Computed values

- LiTiRuGe (space group F-43m): GGA-PBEsol density 7.06 g/cm³, states at Fermi level 1.28 per eV per atom
- Na2CdSiSe4 (space group I-4): r2SCAN+rVV10 energy of formation -0.91 eV/atom
- Ba4 Ge1 Te2 (space group I4̄2d, no. 122): r²SCAN volume 40.1 Å³/atom
- K1 N1 O3 (space group P6₃mc, no. 186): r²SCAN energy of formation -1.05 eV/atom; vs measured: K1 N1 O3 (Pnma): formation enthalpy -493 kJ/mol (298 K)
- Ba2 Ga1 La1 O5 (space group Pbcm, no. 57): r²SCAN net moment 0.00 μB/atom
- WMoSe4 (space group P-6m2): DD-RSH-CAM with spin-orbit coupling calculated excess of the least direct gap over the band gap by DD-RSH-CAM 0.00 eV
- C2 N2 O1 (space group Cmcm, no. 63): the Bethe-Salpeter equation (on r2SCAN's bands) binding energy of the lowest singlet exciton by the Bethe-Salpeter equation 1.244 eV, height of the first bright exciton above the lowest singlet 0.000 meV, total oscillator strength of the first bright exciton 7.53 per nm³, best-polarised oscillator strength of the first bright exciton 22.6 per nm³, height of the lowest singlet exciton above the lowest triplet 731.5 meV
- Cd1 Cl2 Li2 O1 (space group Cmc2₁, no. 36): r2SCAN, for one domain at 0 K size of the longitudinal piezoelectric coefficient d along c 15.4 pC/N
- B1 La1 N1 Ni1 (space group P4/nmm, no. 129): r2SCAN+rVV10 energy of formation -1.08 eV/atom
- Cl1 In1 (space group Cmcm, no. 63): r2SCAN+rVV10 volume 28.1 Å³/atom; vs measured: Cl1 In1 (P213): volume 29.56 Å³/atom (diffraction)
- Cs2 Pd1 S2 (space group Immm, no. 71): r2SCAN+rVV10 with independent particles and HSE06's gap, at long wavelengths long-wave birefringence by independent particles 0.543, long-wave refractive index by independent particles 2.31
- K3As (space group P63/mmc): r²SCAN energy of formation -0.46 eV/atom; vs measured: formation enthalpy -190 kJ/mol, or -0.48 eV/atom (298 K, thermochemical tables)
- Cl3 Sc2 Se3 Y1 (space group P1̄, no. 2): r2SCAN+rVV10 holes' distance to the next band at their edge 0.41 eV, electrons' least distance to the next band, among the states near their edge 0.00 eV, holes' least distance to the next band, among the states near their edge 0.32 eV, distance from the electrons' edge to the other spin's 0.00 eV, distance from the holes' edge to the other spin's 0.00 eV, mean hole mass within the layers 0.43 mₑ
- Mo1 Te2 (space group R3m, no. 160): HSE06+D3 net moment 0.00 μB/atom
- NiO2 (space group R-3m): r2SCAN+rVV10 density-of-states mass of the electrons 3.14 mₑ, electron mass in the lightest direction 0.857 mₑ, electron mass in the heaviest direction 1.245 mₑ, electrons' distance to the next band at their edge 1.20 eV, density-of-states mass of the holes 14.52 mₑ, hole mass in the lightest direction 2.738 mₑ
- Li6PdPt2 (space group P6/mmm): r2SCAN+rVV10 volume 13.3 Å³/atom
- SrZn2Si2 (space group I4/mmm): phonons alone in r2SCAN, at 300 K mean free path of electrons at 300 K in r2SCAN 11.8 nm
- B1 P1 S4 (space group I222, no. 23): optB86b-vdW energy of formation -0.30 eV/atom
- Hg1 Sn1 Sr2 (space group Cmcm, no. 63): r2SCAN+rVV10 net moment 0.00 μB/atom
- O2 Te1 (space group P2₁2₁2₁, no. 19): r2SCAN+rVV10 energy above competing phases -65 meV/atom
- Li2AuI3 (space group C222): r2SCAN+rVV10 net moment 0.00 μB/atom
- Na3 P1 S4 (space group Pmn2₁, no. 31): r2SCAN+rVV10 lowest optical vibration at Γ 28 cm⁻¹, highest vibration at Γ, with the longitudinal shift 582 cm⁻¹, mean frequency of the polar vibrations 191 cm⁻¹
- Ba1 O1 P2 Ti2 (space group P4/mmm, no. 123): r²SCAN calculated band gap 0.00 eV
- Fr1 H1 (space group Fm3̄m, no. 225): HSE calculated band gap 2.75 eV
- Al6 Au2 Pt1 (space group P3̄m1, no. 164): r²SCAN ratio of the second-greatest to the greatest of the three principal plasma energies 1
- CdSiAs2 (space group Pna21): r2SCAN+rVV10 mean electron mass 0.10 m_e
- Pd1 Se3 Te4 (space group R3̄m, no. 166): r2SCAN+rVV10, for the best-conducting or the mean polarisation energy of the lowest plasmon for the best-conducting or the mean polarisation 5.95 eV
- Al1 Cu1 Zn4 (space group P3m1, no. 156): r²SCAN energy of formation -0.01 eV/atom
- K1 Na1 Te2 (space group P6₃/mmc, no. 194): HSE calculated band gap 1.11 eV
- Mo1 O4 Si1 (space group P1̄, no. 2): r²SCAN largest atomic moment 1.11 μB, magnetisation 0.00 T
- Fe1 Sn2 Zr5 (space group I4/mcm, no. 140), pair: Fe Sn: a learned potential, in random cells that it relaxed and DFT didn't ordering energy by a learned potential 65 meV per atom
- S4 Ti1 Zr2 (space group C2/m, no. 12): GGA-PBEsol (remark: the magnetic order is undecided) net moment 0.08 μB/atom